Compound	Space group	Functional	Result	observed
boron oxyfluoride	No. 31	HSE06	calculated lowest direct bandgap 11.15 eV	-
FHMg	No. 12	HSE06	calculated lowest direct bandgap 6.17 eV; mass per unit volume 1.60 g/cm^3; energy above the lowest-energy combination of other phases 52 meV atom⁻¹	-
AgBiCl6K2	No. 146	HSE06	calculated lowest direct bandgap 4.09 eV	-
CdNiO3	No. 148	PBE	calculated lowest direct bandgap 0.81 eV	-
NaPF6	P6322	r²SCAN+rVV10	calculated lowest direct bandgap 8.53 eV	-
potassium hexafluorostannate	No. 164	HSE06	calculated lowest direct bandgap 7.86 eV; calculated SOC-corrected band gap 7.86 eV	-
ClIO2Sb2	No. 12	HSE06	calculated lowest direct bandgap 3.22 eV	-
rhombohedral germanium telluride	-	r2SCAN	calculated lowest direct bandgap 0.86 eV	-
F7PSr	No. 2	HSE06	calculated lowest direct bandgap 9.16 eV	-
BiBr6Cs2Cu	No. 225	HSE06	calculated lowest direct bandgap 2.80 eV	-
Hg2ISb3	No. 15	HSE06	calculated lowest direct bandgap 1.39 eV	-
BiCsMg	No. 129	r²SCAN+rVV10	calculated lowest direct bandgap 1.10 eV	-
MgSiP2	P-4m2	HSE06	calculated lowest direct bandgap 1.54 eV	MgSiP2 (I-42d): band gap 2.2 eV
rhombohedral molybdenum diselenide	-	HSE06	calculated lowest direct bandgap 1.80 eV	MoSe2 (2H, P63/mmc): smallest direct gap 1.6 eV
O3TiTl2	No. 2	r2SCAN	calculated lowest direct bandgap 1.98 eV; calculated SOC-corrected band gap 1.85 eV	-
spinel CdS4Sc2	-	HSE06	calculated lowest direct bandgap 1.97 eV	optical gap 2.3 eV (spinel, optical absorption)